GeHfO$_4$(100) [Cmmm], 9.8 Å film by HSE06@PBE -> calculated band gap E$_g$ 2.26 eV
Ge$_2$SiC(11$\bar{2}$0) [P3m1], 8.7 Å film by DFT (PBE) (remark: doubtful: the gap is so narrow that the bands may be crossed or inverted) -> calculated band gap E$_g$ 0.11 eV
Na$_2$S, film, in (111) orientation,, about 11 Å thick, with Ag for the outermost Na by HSE06@PBE -> calculated band gap E$_g$ 1.81 eV
TiNiAl2 [I4/mmm] by DFT (PBE) -> calculated band gap E$_g$ 0.00 eV
BaH2 [Pnma], (001) surface, 11.6 Å film by HSEsol -> calculated band gap E$_g$ 3.41 eV
WC-type CrC(11$\bar{2}$0), 8.0 Å film by PW91 (remark: doubtful) -> calculated band gap E$_g$ 0.00 eV
AuAg [Pmmn], (010) surface, 12.1 Å film by DFT (PBE) -> calculated band gap E$_g$ 0.00 eV
Ga5AlP6 [Pm] by HSE06@PBE -> calculated band gap E$_g$ 2.33 eV
Cr, (111) film, about 7 Å thick, with Mn for the outermost Cr by DFT-LDA (remark: doubtful) -> calculated band gap E$_g$ 0.00 eV
ordered Cd$_{0.5}$Hg$_{0.5}$S(11$\bar{2}$0) [P3m1], 8.3 Å film by PW91 -> calculated band gap E$_g$ 1.41 eV
zinc-blende SiGe [F-43m], (110) surface, 4.0 Å film, hydrogen-capped by HSE06@PBE -> calculated band gap E$_g$ 2.91 eV [lab value: Si0.5Ge0.5 (alloy, amorphous): optical gap 1.43 eV (film, hydrogenated a-Si,Ge:H, about 50 at.% Ge, magnetron sputtered, Tauc plot)]
SnMgO$_3$, film, in (0001) orientation,, about 10 Å thick, with Ca for the outermost Mg by HSEsol -> calculated band gap E$_g$ 3.82 eV
AlGaInP$_3$(010) [Imm2], 5.9 Å film by DFT (PBEsol) -> calculated band gap E$_g$ 0.32 eV
fluorite-type Ga$_2$Au(111), 10.5 Å film by PBEsol+D3 -> calculated band gap E$_g$ 0.00 eV [lab value: bulk Ga2Au (CaF2 type, Fm-3m): band gap 0 eV (a metal, no gap)]
ZnMgSSe(11$\bar{2}$0) [P3m1], 4.1 Å film by HSE06@PBE -> calculated band gap E$_g$ 4.04 eV
ZrGeTe$_4$(110) [Cmc2$_1$], 11.6 Å film by PBE0@PBE -> calculated band gap E$_g$ 1.62 eV [lab value: bulk ZrGeTe4 (Cmc21): band gap 0.5 eV (photoresponse onset)]
MgCa$_2$P$_2$O$_8$ [R$\bar{3}$m] by HSEsol -> calculated band gap E$_g$ 6.66 eV
HfSiSe [P4/nmm], (100) surface, 9.0 Å film by DFT (PBEsol) -> calculated band gap E$_g$ 0.00 eV
thortveitite-type In$_2$Ge$_2$O$_7$(110) [C2/m], 16.0 Å film by TPSS -> calculated band gap E$_g$ 1.63 eV [lab value: bulk In2Ge2O7 (C2/m): band gap 4.43 eV]
Co$_2$AgNaO$_4$(010) [C2/m], 5.7 Å film by hybrid DFT (HSE06) (remark: doubtful: the step to a band edge, which was taken from another method's bands, may not hold here) -> calculated band gap E$_g$ 2.54 eV
SiO$_2$, film, in (0001) orientation,, about 13 Å thick by HSE06@PBE -> calculated band gap E$_g$ 5.72 eV
SnSi$_4$C$_3$Ge$_2$(11$\bar{2}$0) [R3m], 3.5 Å film by DFT (PBE) -> calculated band gap E$_g$ 0.60 eV
c-Si(111), 12.6 Å film, hydrogen-capped by hybrid DFT (HSE06) -> calculated band gap E$_g$ 1.60 eV [lab value: bulk Si (cubic, Fd-3m): band gap 1.12 eV (298 K)]
TiGeSi$_2$O$_8$ [C2] by DFT (PBEsol) -> calculated band gap E$_g$ 4.47 eV